Relaxed structures from a DFT study of Pt on Ce's site in CeO2 (Fm-3m)

They can include metastable forms and reference structures, such as a clean host or a free molecule. Learned potentials proposed many of the starting structures, and made any amorphous part.

A periodic cell (Ce19O40Pt), relaxed in r2SCAN with forces of up to 0.24 eV/Å left:
60
Lattice="-2.7188 5.4377 8.1565 8.1565 5.4377 2.7188 -8.1565 5.4377 -2.7188" pbc="T T T"
O -6.887 6.712 -1.667
O -4.187 4.059 -1.339
O -4.132 6.788 -1.324
Pt 0 0.003 0.003
Ce -2.679 2.655 0.009
Ce -5.475 5.423 -0.043
Ce 0 5.438 0.001
Ce -2.738 8.137 0.052
O -1.34 6.623 1.307
O -6.787 6.794 1.26
O -4.199 9.528 1.332
O 1.05 9.597 1.256
O -1.355 3.913 1.371
O -4.052 4.068 1.371
O 1.379 4.053 1.388
O -4.094 6.779 1.399
O 1.419 6.826 1.351
O -1.669 9.175 1.668
Ce 0 2.669 2.685
Ce -2.732 5.41 2.728
Ce 2.719 5.423 2.715
Ce -0.041 8.143 2.714
Ce -5.459 8.164 2.725
Ce -2.719 10.823 2.737
O 6.88 6.463 3.997
O -1.404 6.776 3.97
O 1.398 9.513 4.018
O -1.368 4.06 4.1
O 1.315 4.061 4.068
O -4.114 6.802 4.139
O 1.375 6.791 4.084
O 4.119 6.807 4.077
O -6.836 9.508 4.081
O -4.092 9.523 4.074
O -4.033 12.253 4.089
O -1.349 12.256 4.058
O -1.312 9.539 4.189
O -9.599 9.85 4.164
Ce 0.003 5.49 5.423
Ce -2.677 8.172 5.445
Ce 2.742 8.153 5.434
Ce -5.435 10.89 5.441
Ce 0.013 10.905 5.43
Ce -2.717 13.644 5.471
O -1.048 7.139 6.491
O 1.483 6.789 6.826
O -4.136 9.49 6.806
O 1.377 9.537 6.759
O 1.336 12.246 6.784
O -4.097 12.262 6.77
O -1.363 12.402 6.788
O -3.766 6.717 6.9
O 4.07 9.519 6.898
O -1.377 9.691 6.851
Ce 0.02 8.179 8.107
Ce -0.034 13.658 8.147
Ce 2.759 10.892 8.2
O 1.416 9.527 9.48
O 1.471 12.254 9.497
O 4.173 9.603 9.826

A periodic cell (Ce19O40Pt, charge +2, atomic moments summing to 1.8 μB), relaxed in r2SCAN with forces of up to 0.21 eV/Å left:
60
Lattice="-2.7188 5.4377 8.1565 8.1565 5.4377 2.7188 -8.1565 5.4377 -2.7188" pbc="T T T"
O -4.128 4.05 -1.358
O -6.488 7.184 -1.011
Ce -2.732 8.119 -0.06
Ce -2.751 2.729 -0.013
Ce -0.012 5.437 0.002
Ce -5.433 5.52 0.021
O -1.253 9.588 0.987
O -0.849 1.217 1.195
O -4.081 4.072 1.304
O 1.371 6.984 1.349
O 1.234 9.93 1.291
O -1.397 4.008 1.403
O 3.965 4.104 1.408
O 1.3 4.281 1.356
O -4.092 6.794 1.388
O -1.354 6.815 1.419
O -4.023 9.505 1.405
O -6.844 6.811 1.502
Ce -2.72 5.425 2.725
Pt 8.143 5.439 2.72
Ce 2.742 5.475 2.723
Ce 0.002 8.204 2.692
Ce -2.753 10.823 2.717
Ce 0.081 2.803 2.796
Ce -5.437 8.143 2.756
O 1.372 6.812 4.048
O -1.408 9.489 3.958
O 1.336 9.516 4.028
O -4.152 12.186 4.044
O -1.424 12.223 3.954
O 1.407 4.127 4.112
O -4.081 6.796 4.129
O 4.217 6.796 4.078
O -6.964 9.518 4.079
O -4.117 9.502 4.109
O -1.32 4.09 4.203
O -1.338 6.826 4.197
Ce 0.007 5.494 5.438
Ce 2.691 8.171 5.402
Ce -5.488 10.841 5.432
Ce -0.023 10.887 5.43
Ce -2.828 13.511 5.358
Ce -2.745 8.109 5.463
O -1.392 9.5 6.736
O 4.099 9.504 6.653
O 1.276 6.808 6.751
O -4.117 9.329 6.806
O 1.347 9.52 6.767
O -4.043 12.031 6.802
O -6.71 12.209 6.75
O -1.348 12.306 6.753
O -3.98 6.385 6.865
O 1.335 12.242 6.853
O -1.898 15.099 6.962
O -1.492 6.727 7.17
Ce 2.687 10.79 8.136
Ce -0.011 8.196 8.215
Ce 0.005 13.584 8.173
O 3.745 9.13 9.167
O 1.384 12.263 9.514

A periodic cell (Ce19O40Pt, charge +4), relaxed in r2SCAN with forces of up to 0.35 eV/Å left:
60
Lattice="-2.7188 5.4377 8.1565 8.1565 5.4377 2.7188 -8.1565 5.4377 -2.7188" pbc="T T T"
O -4.133 4.079 -1.343
O -4.146 6.839 -1.335
Ce -2.702 2.691 -0.001
Ce -5.362 5.386 0.029
Ce 0.011 5.437 0.005
Ce -2.741 8.108 0.037
Pt -0.145 10.719 0.008
O 1.238 1.218 0.757
O -6.799 6.799 1.128
O -1.301 9.553 1.223
O 1.39 6.824 1.348
O 1.154 9.621 1.255
O -1.341 4.027 1.379
O -4.047 4.07 1.378
O 1.416 4.056 1.353
O -4.074 6.756 1.398
O -4.055 9.492 1.367
O -1.35 6.789 1.462
Ce -0.028 2.781 2.734
Ce 2.749 5.458 2.718
Ce 0.018 8.145 2.74
Ce -5.439 8.165 2.699
Ce -2.733 10.883 2.716
Ce -2.715 5.433 2.772
O 6.926 6.589 3.98
O -1.384 9.523 4.007
O 1.387 9.499 4.034
O -1.381 12.272 4.033
O -1.316 4.08 4.112
O 1.366 4.09 4.078
O 1.394 6.777 4.062
O 4.136 6.804 4.069
O -4.074 6.852 4.116
O -6.86 9.54 4.075
O -4.109 9.542 4.094
O -4.113 12.245 4.091
O -9.722 9.631 4.181
O -1.341 6.818 4.316
Ce 0.067 5.417 5.417
Ce -2.76 8.248 5.404
Ce 2.743 8.162 5.429
Ce -5.471 10.897 5.438
Ce 0.002 10.908 5.371
Ce -2.736 13.582 5.445
O -1.327 9.496 6.748
O 1.343 12.274 6.697
O 1.299 6.861 6.781
O -4.096 9.474 6.799
O 1.404 9.594 6.764
O -4.111 12.225 6.831
O -1.366 12.254 6.773
O -3.941 6.605 6.905
O 4.101 9.534 6.857
O -1.488 6.656 7.435
Ce 0.178 8.356 8.135
Ce 2.754 10.936 8.143
Ce -0.024 13.599 8.133
O 1.445 9.559 9.495
O 1.414 12.277 9.468
O 4.134 9.563 9.668

A periodic cell (Ce19O40Pt, charge +4, atomic moments summing to 1.8 μB), relaxed in r2SCAN with forces of up to 0.51 eV/Å left:
60
Lattice="-2.7188 5.4377 8.1565 8.1565 5.4377 2.7188 -8.1565 5.4377 -2.7188" pbc="T T T"
O -4.144 4.069 -1.32
O -4.253 6.828 -1.312
Ce -2.684 2.676 0.02
Ce 0.004 5.431 0.019
Ce -5.375 5.346 0.073
Ce -2.783 8.059 0.082
O -6.803 6.793 1.137
O 1.102 9.659 1.254
O -1.344 3.984 1.387
O 1.412 3.996 1.382
O -4.036 4.052 1.403
O -4.084 6.733 1.426
O -1.335 6.717 1.441
O 1.418 6.818 1.366
O -4.112 9.483 1.371
O -1.455 9.387 1.453
Ce 2.754 5.447 2.738
Ce -5.452 8.172 2.717
Ce -2.724 10.875 2.741
Ce -0.044 2.772 2.77
Ce -2.701 5.428 2.785
Ce 0.017 8.138 2.753
O 6.971 6.522 3.991
O -1.322 4.08 4.111
O 1.35 4.085 4.094
O 1.412 6.776 4.084
O 4.159 6.79 4.081
O -4.081 6.864 4.125
O -6.889 9.545 4.096
O -1.364 9.542 4.088
O 1.391 9.49 4.05
O -4.12 9.554 4.094
O -9.745 9.79 4.104
O -4.089 12.257 4.111
O -1.384 12.281 4.061
O -1.333 6.829 4.232
Ce 0.066 5.441 5.404
Ce 2.762 8.155 5.446
Ce -2.742 8.256 5.392
Ce -5.48 10.886 5.449
Ce -0.006 10.928 5.394
Ce -2.752 13.585 5.464
O 1.334 12.284 6.728
O -3.81 6.563 6.842
O 1.38 6.859 6.806
O -4.095 9.428 6.81
O -1.333 9.617 6.79
O 1.425 9.613 6.766
O -4.155 12.18 6.831
O -1.387 12.351 6.8
O 4.111 9.544 6.904
O -1.251 6.95 7.02
O -4.086 14.894 7.078
Ce 0.205 8.399 8.147
Ce 2.762 10.944 8.146
Pt -2.889 16.121 8.072
Ce -0.022 13.616 8.162
O -1.546 6.636 8.348
O 1.454 9.579 9.516
O 1.464 12.28 9.484

A periodic cell (Ce19O40Pt, charge -2), relaxed in r2SCAN with forces of up to 0.27 eV/Å left:
60
Lattice="-2.7188 5.4377 8.1565 8.1565 5.4377 2.7188 -8.1565 5.4377 -2.7188" pbc="T T T"
O -6.677 6.917 -1.23
Ce -2.749 2.763 -0.01
Ce -5.488 5.439 -0.038
Ce -0.006 5.438 -0.001
Ce -2.749 8.113 -0.01
O -4.097 4.075 1.347
O -1.381 4.085 1.337
O -4.096 6.801 1.348
O -1.381 6.793 1.336
O 1.337 4.111 1.359
O 4.048 4.065 1.361
O -6.811 6.792 1.415
O 1.337 6.765 1.359
O 4.048 6.811 1.361
O -4.095 9.509 1.374
O -1.365 9.472 1.403
O 1.481 9.396 1.49
Ce 0.047 2.713 2.701
Ce -2.719 5.439 2.705
Ce 2.724 5.438 2.718
Pt 6.909 5.436 2.718
Ce -5.439 8.162 2.73
Ce 0.046 8.163 2.702
Ce -2.734 10.876 2.757
O -9.381 9.403 3.948
O -1.371 4.09 4.022
O -1.37 6.788 4.022
O 1.362 4.072 4.08
O -4.09 6.793 4.066
O 1.362 6.804 4.079
O 4.061 6.805 4.093
O 6.792 6.842 4.119
O -6.737 9.525 4.088
O -4.041 9.516 4.078
O -1.349 9.515 4.094
O 1.345 9.522 4.134
O -4.042 12.236 4.077
O -1.347 12.238 4.094
Ce -2.658 8.133 5.449
Ce 2.717 8.151 5.449
Ce -5.412 10.876 5.436
Ce -2.658 13.62 5.449
Ce -0.024 5.438 5.468
Ce -0.008 10.875 5.455
O -4.086 6.836 6.749
O -1.225 6.91 6.667
O 1.419 6.789 6.807
O -6.751 9.534 6.788
O -4.065 9.516 6.789
O -1.368 9.541 6.811
O 1.353 9.514 6.813
O 4.065 9.521 6.783
O -6.751 12.217 6.788
O -4.065 12.236 6.79
O -1.369 12.211 6.81
O 1.353 12.237 6.813
Ce 2.681 10.876 8.124
Ce -0.04 8.109 8.162
Ce -0.039 13.642 8.161
O 4.07 9.477 9.467

A periodic cell (Ce19O40Pt, charge -1, atomic moments summing to 0.9 μB), relaxed in r2SCAN:
60
Lattice="-2.7188 5.4377 8.1565 8.1565 5.4377 2.7188 -8.1565 5.4377 -2.7188" pbc="T T T"
O -6.68 6.921 -1.23
Ce -2.779 2.788 -0.006
Ce -5.5 5.438 -0.028
Ce -2.779 8.088 -0.006
O -1.388 4.073 1.338
O -1.388 6.804 1.337
O -4.098 4.077 1.358
O 1.34 4.114 1.355
O 4.064 4.064 1.361
O -6.816 6.795 1.414
O -4.098 6.799 1.358
O 1.34 6.762 1.355
O 4.064 6.812 1.36
O -4.08 9.507 1.375
O -1.332 9.503 1.368
O 1.476 9.392 1.489
Ce 0.06 2.727 2.711
Ce -2.719 5.439 2.72
Ce 2.728 5.438 2.714
Pt 6.955 5.437 2.717
Ce 0.061 8.149 2.711
Ce -5.444 8.161 2.733
Ce -2.765 10.876 2.775
O -9.383 9.401 3.947
O -1.369 4.089 4.026
O -1.368 6.788 4.025
O 1.375 4.074 4.078
O -4.098 6.794 4.089
O 1.375 6.801 4.078
O 4.077 6.806 4.094
O 6.824 6.812 4.085
O -6.74 9.523 4.092
O -4.049 9.52 4.078
O -1.357 9.517 4.064
O 1.34 9.518 4.133
O -4.048 12.233 4.077
O -1.356 12.235 4.064
Ce -2.647 8.142 5.438
Ce -5.42 10.876 5.439
Ce -0.013 10.875 5.441
Ce -2.646 13.61 5.438
Ce -0.021 5.438 5.467
Ce 2.712 8.153 5.452
O -1.227 6.912 6.666
O -4.055 6.807 6.782
O 1.416 6.79 6.812
O -6.762 9.537 6.797
O -4.078 9.5 6.793
O -1.376 9.543 6.797
O 1.348 9.52 6.809
O 4.058 9.522 6.808
O -6.762 12.215 6.797
O -1.375 12.209 6.796
O 1.348 12.231 6.809
O -4.078 12.252 6.793
Ce 2.65 10.876 8.102
Ce -0.044 8.113 8.156
Ce -2.729 10.876 8.151
Ce -0.044 13.638 8.156
O 4.101 9.507 9.5

A periodic cell (Ce19O40Pt, charge +1, atomic moments summing to 0.9 μB), relaxed in r2SCAN:
60
Lattice="-2.7188 5.4377 8.1565 8.1565 5.4377 2.7188 -8.1565 5.4377 -2.7188" pbc="T T T"
O -6.882 6.658 -1.749
O -4.185 4.055 -1.339
O -4.148 6.784 -1.324
Ce -2.694 2.679 0.001
Ce -5.453 5.411 -0.018
Ce -2.757 8.112 0.066
O -6.79 6.796 1.241
O -1.345 6.613 1.307
O 1.423 6.814 1.342
O -4.202 9.518 1.332
O 1.033 9.586 1.253
O -1.347 3.897 1.378
O 1.392 4.031 1.382
O -4.048 4.067 1.376
O -4.096 6.769 1.404
O -1.682 9.157 1.673
Ce 0.009 2.704 2.713
Ce -2.726 5.411 2.735
Ce 2.728 5.421 2.708
Ce -0.043 8.131 2.716
Ce -5.459 8.163 2.723
Ce -2.736 10.803 2.742
O 6.886 6.398 3.95
O -1.395 6.77 3.973
O 1.404 9.51 4.014
O -1.349 12.259 4.035
O -1.359 4.055 4.115
O 1.317 4.064 4.06
O -4.112 6.802 4.136
O 1.391 6.79 4.077
O 4.138 6.803 4.073
O -6.846 9.51 4.078
O -4.1 9.521 4.074
O -4.026 12.247 4.09
O -1.314 9.544 4.178
O -9.598 9.915 4.202
Ce 0.026 5.509 5.41
Ce 2.75 8.15 5.427
Ce -2.665 8.18 5.435
Ce -5.437 10.892 5.442
Ce 0.017 10.903 5.415
Ce -2.716 13.607 5.437
O -1.027 7.155 6.479
O 1.388 9.545 6.746
O 1.494 6.797 6.819
O -4.13 9.499 6.808
O -1.364 9.699 6.842
O 1.34 12.246 6.775
O -4.102 12.283 6.768
O -1.361 12.415 6.772
O -3.741 6.727 6.897
O 4.082 9.515 6.91
Ce 0.049 8.202 8.084
Ce -0.014 13.634 8.148
Pt -2.714 5.438 8.154
Ce -2.713 10.876 8.153
Ce 2.744 10.902 8.169
O 1.439 9.529 9.474
O 1.475 12.257 9.49
O 4.174 9.654 9.899

A periodic cell (Ce19O40Pt, charge +3, atomic moments summing to 0.9 μB), relaxed in r2SCAN:
60
Lattice="-2.7188 5.4377 8.1565 8.1565 5.4377 2.7188 -8.1565 5.4377 -2.7188" pbc="T T T"
O -6.935 6.676 -1.493
O -4.146 4.073 -1.334
O -4.142 6.813 -1.338
Ce -2.73 2.724 0.015
Ce -5.426 5.446 0.02
Ce -0.011 5.444 0.003
Ce -2.729 8.162 0.017
O -1.227 9.653 1.234
O 1.209 9.659 1.211
O -6.799 6.808 1.306
O -1.359 4.049 1.389
O -4.074 4.089 1.394
O 1.378 4.056 1.351
O -4.074 6.799 1.39
O -1.359 6.831 1.392
O 1.375 6.837 1.352
O -4.032 9.516 1.372
Ce 0.004 2.724 2.723
Ce -2.727 5.443 2.747
Ce 2.735 5.443 2.721
Pt 8.147 5.445 2.723
Ce -5.448 8.162 2.721
Ce 0.002 8.162 2.723
Ce -2.745 10.878 2.745
O 6.94 6.667 3.94
O -1.388 9.512 4.029
O 1.359 9.514 4.02
O -1.391 12.252 4.023
O -1.35 4.073 4.134
O 1.376 4.088 4.066
O -4.097 6.808 4.135
O -1.348 6.813 4.141
O 1.381 6.795 4.067
O 4.129 6.809 4.09
O -6.861 9.517 4.072
O -4.117 9.525 4.096
O -4.121 12.234 4.095
O -9.666 9.651 4.214
Ce 0.006 5.441 5.42
Ce -2.744 8.162 5.44
Ce 2.708 8.161 5.44
Ce -5.474 10.882 5.443
Ce -0.009 10.88 5.413
Ce -2.74 13.6 5.439
O 1.288 6.81 6.791
O -4.117 9.493 6.81
O -1.379 9.487 6.774
O 1.335 9.527 6.768
O 1.336 12.237 6.772
O -4.114 12.274 6.811
O -1.378 12.267 6.771
O -3.958 6.671 6.942
O -1.521 6.666 6.943
O 4.06 9.514 6.86
Ce -0.008 8.161 8.147
Ce 2.686 10.883 8.14
Ce -0.009 13.6 8.145
O 1.408 9.511 9.497
O 1.403 12.249 9.499
O 4.212 9.66 9.67

A periodic cell (Ce19O40Pt, charge +6), relaxed in r2SCAN with forces of up to 0.64 eV/Å left:
60
Lattice="-2.7188 5.4377 8.1565 8.1565 5.4377 2.7188 -8.1565 5.4377 -2.7188" pbc="T T T"
O -4.157 4.081 -1.331
O -4.203 6.836 -1.329
Ce -2.701 2.713 0
Ce 0.007 5.438 0.006
Ce -2.76 8.081 0.047
Pt -0.174 10.662 0.01
Ce -5.355 5.383 0.077
O 1.24 1.231 0.729
O -6.805 6.8 1.146
O -1.297 9.54 1.219
O 1.13 9.662 1.235
O 1.401 6.842 1.349
O -1.331 4.011 1.38
O -4.041 4.067 1.395
O 1.429 4.052 1.351
O -4.07 6.749 1.409
O -4.042 9.492 1.359
O -1.34 6.789 1.466
Ce 2.777 5.463 2.71
Ce -5.439 8.172 2.698
Ce -2.762 10.881 2.739
Ce -0.012 2.801 2.76
Ce -2.699 5.435 2.783
Ce 0.022 8.117 2.769
O 7.002 6.557 3.953
O -1.394 9.526 3.992
O 1.381 9.489 4.031
O -1.397 12.273 4.013
O -1.308 4.076 4.126
O 1.38 4.093 4.073
O 1.415 6.773 4.064
O 4.171 6.799 4.063
O -4.076 6.865 4.117
O -6.879 9.542 4.083
O -4.122 9.561 4.088
O -4.133 12.247 4.088
O -9.746 9.656 4.192
O -1.33 6.824 4.313
Ce 0.087 5.423 5.392
Ce 2.743 8.162 5.427
Ce -2.762 8.272 5.374
Ce -5.5 10.892 5.448
Ce -0.009 10.91 5.362
Ce -2.742 13.559 5.416
O -1.341 9.48 6.748
O 1.409 9.608 6.744
O 1.337 12.278 6.695
O 1.256 6.855 6.791
O -4.111 9.461 6.797
O -4.136 12.232 6.831
O -1.379 12.263 6.763
O -3.877 6.571 6.914
O 4.106 9.535 6.865
O -1.517 6.644 7.485
Ce 0.188 8.394 8.131
Ce 2.739 10.95 8.088
Ce -0.014 13.59 8.13
O 1.484 9.566 9.484
O 1.453 12.279 9.457
O 4.144 9.562 9.695

A periodic cell (Ce19O40Pt, charge +6, atomic moments summing to 1.8 μB), relaxed in r2SCAN with forces of up to 0.14 eV/Å left:
60
Lattice="-2.7188 5.4377 8.1565 8.1565 5.4377 2.7188 -8.1565 5.4377 -2.7188" pbc="T T T"
O -4.159 4.098 -1.322
O -4.193 6.845 -1.313
Ce -2.784 2.795 -0.001
Ce 0.002 5.441 0.003
Ce -2.761 8.078 0.046
Pt -0.119 10.561 0
Ce -5.372 5.404 0.076
O 1.278 1.2 0.679
O -6.808 6.818 1.139
O -1.286 9.523 1.233
O 1.162 9.591 1.246
O 1.401 6.807 1.337
O -1.354 4.017 1.389
O 1.413 4.042 1.354
O -4.064 4.095 1.394
O -4.081 6.765 1.44
O -4.048 9.502 1.365
O -1.35 6.78 1.47
Ce 2.765 5.471 2.711
Ce -5.444 8.174 2.711
Ce -2.791 10.879 2.727
Ce -0.009 2.847 2.77
Ce -2.705 5.446 2.798
Ce 0.025 8.116 2.755
O 7.001 6.546 3.788
O -1.394 12.274 3.93
O -1.404 9.539 3.992
O 1.368 9.508 4.036
O -1.305 4.091 4.132
O 1.38 4.108 4.078
O 1.412 6.783 4.062
O 4.157 6.824 4.069
O -6.863 9.54 4.08
O -4.116 9.56 4.08
O -4.13 12.241 4.089
O -4.069 6.855 4.196
O -9.718 9.59 4.187
O -1.326 6.832 4.32
Ce 0.092 5.428 5.401
Ce 2.735 8.172 5.436
Ce -2.741 8.306 5.369
Ce -5.497 10.904 5.448
Ce -0.007 10.915 5.352
Ce -2.743 13.556 5.418
O -1.337 9.482 6.744
O -1.375 12.24 6.727
O 1.344 12.273 6.696
O 1.275 6.863 6.79
O -4.116 9.463 6.793
O 1.407 9.613 6.759
O -4.136 12.217 6.833
O 4.097 9.538 6.865
O -3.869 6.569 7.082
O -1.447 6.636 7.472
Ce 0.193 8.393 8.135
Ce 2.722 10.937 8.117
Ce -0.017 13.576 8.123
O 1.464 9.577 9.491
O 1.446 12.297 9.457
O 4.141 9.526 9.657

A periodic cell (Ce19O40Pt, charge +6, atomic moments summing to 1.8 μB), relaxed in r2SCAN with forces of up to 0.17 eV/Å left:
60
Lattice="-2.7188 5.4377 8.1565 8.1565 5.4377 2.7188 -8.1565 5.4377 -2.7188" pbc="T T T"
O -4.139 4.081 -1.306
O -4.311 6.812 -1.307
Ce -2.813 2.825 0.009
Ce -0.024 5.428 -0.003
Ce -2.874 8.01 0.047
Ce -5.395 5.383 0.144
Pt -0.013 10.52 0.337
O -1.299 9.295 1.096
O -6.829 6.811 1.17
O 1.427 3.979 1.339
O 1.338 6.803 1.343
O -4.076 9.496 1.343
O -1.369 3.956 1.401
O -1.393 6.67 1.428
O -4.107 6.762 1.436
O -4.077 4.081 1.455
O 1.282 9.682 1.506
Ce 2.773 5.435 2.685
Ce -5.475 8.194 2.7
Ce -2.763 10.864 2.7
Ce -0.031 2.799 2.782
Ce -2.717 5.434 2.819
Ce 0 8.059 2.775
O 4.208 6.802 4.036
O -1.41 9.528 3.952
O -1.423 12.265 4.033
O 1.378 4.103 4.065
O 1.427 6.763 4.066
O -4.098 6.855 4.096
O 1.349 9.465 4.107
O -6.956 9.555 4.095
O -4.16 9.555 4.061
O -4.104 12.211 4.053
O -1.328 4.084 4.184
O 7.259 6.409 4.182
O -1.331 6.826 4.162
Ce -2.757 8.296 5.342
Ce 0.085 5.445 5.378
Ce -5.52 10.905 5.438
Ce -0.047 10.898 5.353
Ce -2.737 13.501 5.386
Ce 2.729 8.147 5.459
O -1.378 6.8 6.732
O -1.387 9.546 6.723
O 1.34 9.605 6.736
O 1.294 12.301 6.691
O 1.353 6.856 6.802
O -4.136 9.57 6.787
O -1.397 12.231 6.757
O -4.193 12.366 6.796
O -4.072 6.94 6.851
O 4.059 9.523 6.98
O -1.831 14.883 7.113
Ce 2.593 10.994 7.996
O -1.452 6.479 8.081
Ce 0.127 8.33 8.091
Ce -0.062 13.581 8.157
O 1.316 12.271 9.447
O 1.541 9.527 9.453
O 4.134 11.011 9.851

A periodic cell (Ce19O40Pt, charge +6), relaxed in r2SCAN with forces of up to 0.17 eV/Å left:
60
Lattice="-2.7188 5.4377 8.1565 8.1565 5.4377 2.7188 -8.1565 5.4377 -2.7188" pbc="T T T"
O -4.131 4.079 -1.304
O -4.301 6.813 -1.304
Ce -2.802 2.816 0.009
Ce -0.025 5.433 -0.003
Ce -2.875 8.014 0.043
Ce -5.396 5.379 0.139
Pt -0.012 10.505 0.352
O -1.306 9.299 1.126
O -6.828 6.812 1.166
O 1.424 3.984 1.341
O 1.343 6.801 1.346
O -4.081 9.493 1.339
O -1.367 3.96 1.396
O -1.388 6.676 1.424
O -4.105 6.762 1.43
O -4.075 4.081 1.451
O 1.289 9.656 1.51
Ce 2.774 5.434 2.688
Ce -5.476 8.192 2.698
Ce -2.765 10.864 2.692
Ce -0.028 2.804 2.78
Ce -2.72 5.438 2.818
Ce 0.005 8.053 2.786
O 4.206 6.801 4.034
O -1.41 9.532 3.951
O -4.106 12.209 4.048
O -1.422 12.265 4.017
O 1.375 4.102 4.067
O 1.423 6.762 4.072
O -4.098 6.856 4.09
O 1.348 9.465 4.107
O -6.955 9.551 4.099
O -4.16 9.558 4.055
O -1.333 4.086 4.186
O 7.251 6.425 4.156
O -1.334 6.826 4.168
Ce -2.76 8.302 5.338
Ce -0.044 10.899 5.347
Ce 0.079 5.443 5.39
Ce -5.523 10.906 5.437
Ce -2.74 13.499 5.375
Ce 2.727 8.147 5.456
O -1.401 6.801 6.749
O -1.387 9.557 6.719
O 1.341 9.606 6.733
O 1.292 12.299 6.691
O -4.056 6.917 6.85
O 1.346 6.857 6.803
O -4.135 9.569 6.785
O -1.399 12.251 6.753
O -4.191 12.369 6.791
O 4.06 9.52 6.975
O -1.826 14.911 7.111
Ce 2.599 10.992 7.997
O -1.43 6.476 8.107
Ce 0.123 8.333 8.09
Ce -0.055 13.58 8.161
O 1.323 12.273 9.448
O 1.534 9.53 9.451
O 4.109 10.986 9.859

A periodic cell (Ce19O40Pt, charge +4), relaxed in r2SCAN with forces of up to 0.67 eV/Å left:
60
Lattice="-2.7188 5.4377 8.1565 8.1565 5.4377 2.7188 -8.1565 5.4377 -2.7188" pbc="T T T"
O -4.201 4.153 -1.323
O -4.193 6.86 -1.305
O -7.14 6.636 -1.224
O -1.216 1.207 -0.032
Ce -2.914 2.95 -0.029
Ce -0.009 5.42 0.017
Ce -5.472 5.527 0.064
Ce -2.688 8.189 0.05
Pt 0.1 10.751 0.276
O 1.328 9.513 1.022
O -1.375 3.988 1.348
O 1.439 4.055 1.39
O -4.139 4.176 1.42
O -4.047 6.847 1.391
O 1.357 6.804 1.361
O -6.769 6.859 1.402
O -1.351 6.852 1.427
O -4.018 9.554 1.367
O -1.19 9.804 1.502
Ce 2.778 5.482 2.719
Ce -5.401 8.184 2.745
Ce 0.058 2.849 2.816
Ce -2.721 5.477 2.774
Ce 0.028 8.119 2.764
Ce -2.793 10.87 2.81
O -9.199 9.15 3.783
O -1.361 12.281 3.907
O -1.374 4.165 4.012
O 1.334 9.533 3.982
O 1.391 4.12 4.103
O 1.448 6.826 4.074
O 4.239 6.878 4.097
O -6.671 9.531 4.128
O -4.032 9.533 4.101
O -1.378 9.523 4.12
O -4.123 12.233 4.099
O -4.07 6.814 4.15
O -1.31 6.855 4.199
Ce -2.7 8.225 5.396
Ce -0.005 10.85 5.401
Ce -2.667 13.587 5.439
Ce 0.019 5.386 5.486
Ce 2.713 8.16 5.462
Ce -5.47 10.938 5.459
O -1.408 12.029 6.746
O 1.275 6.829 6.822
O -4.148 6.876 6.766
O -1.389 9.318 6.83
O 1.32 9.506 6.766
O -4.138 9.602 6.804
O 1.374 12.183 6.767
O -4.136 12.354 6.837
O 4.046 9.51 6.909
O -1.49 6.336 7.124
O -3.621 15.079 7.123
Ce 2.649 10.841 8.075
Ce 0.044 13.503 8.055
Ce -0.017 8.133 8.185
O 1.512 9.524 9.498
O 1.36 12.255 9.5

A periodic cell (Ce19O40Pt, charge +4, atomic moments summing to 1.8 μB), relaxed in r2SCAN with forces of up to 0.39 eV/Å left:
60
Lattice="-2.7188 5.4377 8.1565 8.1565 5.4377 2.7188 -8.1565 5.4377 -2.7188" pbc="T T T"
O -4.191 4.147 -1.32
O -4.197 6.861 -1.3
O -7.147 6.627 -1.249
O -1.229 1.226 -0.019
Ce -2.902 2.947 -0.025
Ce -0.014 5.425 0.02
Ce -5.463 5.518 0.066
Ce -2.696 8.183 0.056
Pt 0.111 10.741 0.26
O 1.321 9.513 1.055
O -1.373 3.996 1.359
O 1.436 4.051 1.388
O -4.134 4.171 1.424
O -6.768 6.848 1.39
O -4.047 6.846 1.393
O 1.356 6.794 1.366
O -1.355 6.855 1.436
O -4.016 9.55 1.37
O -1.195 9.815 1.461
Ce 2.775 5.485 2.723
Ce -5.406 8.181 2.746
Ce 0.058 2.843 2.809
Ce -2.72 5.473 2.776
Ce 0.023 8.108 2.77
Ce -2.797 10.872 2.805
O -9.19 9.139 3.778
O -1.361 12.279 3.9
O -1.366 4.153 4.01
O 1.339 9.53 3.99
O 1.393 4.112 4.101
O -4.072 6.815 4.146
O 1.444 6.818 4.085
O 4.23 6.881 4.106
O -6.673 9.533 4.128
O -4.034 9.535 4.101
O -1.377 9.525 4.104
O -4.128 12.229 4.103
O -1.314 6.847 4.21
Ce -2.707 8.23 5.402
Ce -0.002 10.847 5.399
Ce -2.659 13.58 5.43
Ce 0.027 5.374 5.476
Ce 2.715 8.163 5.465
Ce -5.473 10.936 5.465
O -1.408 12.022 6.745
O 1.26 6.83 6.829
O -4.157 6.895 6.762
O -1.377 9.315 6.824
O 1.327 9.514 6.773
O -4.132 9.623 6.806
O 1.371 12.187 6.769
O -4.136 12.379 6.842
O 4.052 9.511 6.911
O -1.522 6.302 7.106
Ce 2.663 10.851 8.094
Ce 0.047 13.501 8.062
Ce -0.002 8.153 8.189
O 1.51 9.523 9.502
O 1.353 12.254 9.504
O 4.548 9.694 9.8
